Simulation summary

compound & symmetry & functional & result & experimental value \\
\hline
BaZnSb2 & P4/nmm & r²SCAN & density of states within about 0.2 eV of the Fermi level 0.125 states/eV per atom & - \\
tetragonal WO3 & P4/ncc, No. 130 & SevenNet-l3i5 (machine-learned potential) & volume 14.4 Å³/atom & volume = 13.74 Å³/atom (diffraction) \\